Computed values

| Formula | Symmetry | Case | observed | Theory | Result |
|---|---|---|---|---|---|
| Sr2ScO3Cl | P4/nmm | - | a = 4.081, c = 14.111 Å (single crystal, X-ray diffraction) | r2SCAN | length of lattice vector a 4.080 Å; length of lattice vector c 14.12 Å; density ρ 4.290 g/cc; average nearest-neighbor distance ⟨d$_{NN}$⟩ 2.289 Å |
| LiRbCl$_{2}$ | P4/nmm | uniaxially strained by +2.4% along [001] | - | r2SCAN | length of lattice vector a 4.757 Å; length of lattice vector c 9.380 Å; density ρ 2.556 g/cc; average nearest-neighbor distance ⟨d$_{NN}$⟩ 2.649 Å; shortest Rb–X distance (X in the first shell) 3.372 Å; distance from rubidium to the furthest atom in its first coordination sphere 3.952 Å |
| rhombohedral ordered CdS₀.₂₅Se₀.₂₅Te₀.₅ | R3m | - | - | HSE06 | length of lattice vector a 4.445 Å; length of lattice vector c 43.65 Å; density ρ 5.441 g/cc; average nearest-neighbor distance ⟨d$_{NN}$⟩ 2.679 Å; shortest Se–X distance (X in the first shell) 2.652 Å; distance from selenium to the furthest atom in its first coordination sphere 2.695 Å |
| GaSb | Cmc2$_{1}$ | - | GaSb (F-43m): density = 5.61 g/cm³ (300 K) | r2SCAN | length of lattice vector a 4.321 Å; length of lattice vector b 7.483 Å; length of lattice vector c 7.130 Å; density ρ 5.517 g/cc; average nearest-neighbor distance ⟨d$_{NN}$⟩ 2.652 Å; mean interatomic distance between antimony and its 4 nearest neighbouring atoms 2.655 Å |
| ScRbTe$_{2}$ | R$\bar{3}$m | uniaxially strained by -1% along [1$\bar{1}$00] | - | r2SCAN | length of lattice vector a 4.303 Å; length of lattice vector c 25.39 Å; density ρ 4.688 g/cc; average nearest-neighbor distance ⟨d$_{NN}$⟩ 3.123 Å; shortest Te–X distance (X in the first shell) 2.958 Å; distance from tellurium to the furthest atom in its first coordination sphere 2.971 Å |
| FeVSb | F$\bar{4}$3m | - | a = 5.823 Å (MgAgAs type (half-Heusler)) | PBEsol | length of lattice vector a 5.722 Å; density ρ 8.101 g/cc; average nearest-neighbor distance ⟨d$_{NN}$⟩ 2.478 Å; shortest V–X distance (X in the first shell) 2.478 Å; distance from vanadium to the furthest atom in its first coordination sphere 2.478 Å |
| AlFeMnW | F$\bar{4}$3m | - | - | r2SCAN | length of lattice vector a 5.817 Å; density ρ 10.85 g/cc; average nearest-neighbor distance ⟨d$_{NN}$⟩ 2.519 Å |
| Nb2O2IBr3 | P1 | - | - | r2SCAN+D3(BJ) | length of lattice vector a 3.882 Å; length of lattice vector b 7.174 Å; length of lattice vector c 7.378 Å; density ρ 5.049 g/cc; average nearest-neighbor distance ⟨d$_{NN}$⟩ 2.251 Å; shortest O–X distance (X in the first shell) 1.819 Å |
| MoCrTa$_{4}$Ti$_{4}$ | P$\bar{1}$ | -3.6% equibiaxial strain in (001) | - | r2SCAN | length of lattice vector a 5.172 Å; length of lattice vector b 5.176 Å; length of lattice vector c 6.481 Å; density ρ 11.01 g/cc; average nearest-neighbor distance ⟨d$_{NN}$⟩ 2.600 Å; shortest Ti–X distance (X in the first shell) 2.579 Å |
| MnCoNiAl | F-43m | - | - | r2SCAN | length of lattice vector a 5.731 Å; density ρ 7.041 g/cc; average nearest-neighbor distance ⟨d$_{NN}$⟩ 2.482 Å |
| In4AlPAs4 | Imm2 | +2% uniaxial strain along [100] | - | HSE06 | length of lattice vector a 4.309 Å; length of lattice vector b 4.224 Å; length of lattice vector c 29.62 Å; density ρ 5.033 g/cc; average nearest-neighbor distance ⟨d$_{NN}$⟩ 2.574 Å; shortest As–X distance (X in the first shell) 2.496 Å |
| AlNiPdHf | P6$_{3}$mc | - | - | r2SCAN | length of lattice vector a 4.160 Å; length of lattice vector c 8.299 Å; density ρ 9.895 g/cc; average nearest-neighbor distance ⟨d$_{NN}$⟩ 2.562 Å |
| SrRaBr$_{4}$ | R$\bar{3}$m | - | - | r2SCAN | length of lattice vector a 5.434 Å; length of lattice vector c 26.39 Å; density ρ 4.675 g/cc; average nearest-neighbor distance ⟨d$_{NN}$⟩ 3.237 Å; shortest Br–X distance (X in the first shell) 3.162 Å; distance from bromine to the furthest atom in its first coordination sphere 3.831 Å |
| Ag$_{3}$SiF$_{7}$ | Cm | - | - | PBEsol | length of lattice vector a 8.635 Å; length of lattice vector b 7.079 Å; length of lattice vector c 5.797 Å; density ρ 5.328 g/cc; average nearest-neighbor distance ⟨d$_{NN}$⟩ 1.872 Å; β (conventional cell) 121.5 ° |
| Mg$_{2}$STe | R3m | +3% equibiaxial strain in (0001) | - | r2SCAN | length of lattice vector a 4.397 Å; length of lattice vector c 20.66 Å; density ρ 2.999 g/cc; average nearest-neighbor distance ⟨d$_{NN}$⟩ 2.561 Å; shortest Te–X distance (X in the first shell) 2.749 Å; distance from tellurium to the furthest atom in its first coordination sphere 2.792 Å |
| SnGaTi$_{4}$ | P$\bar{6}$m2 | -3% equibiaxial strain in (11$\bar{2}$0) | - | r2SCAN | length of lattice vector a 4.543 Å; length of lattice vector c 5.385 Å; density ρ 6.397 g/cc; average nearest-neighbor distance ⟨d$_{NN}$⟩ 2.635 Å; shortest Ga–X distance (X in the first shell) 2.621 Å; distance from gallium to the furthest atom in its first coordination sphere 3.009 Å |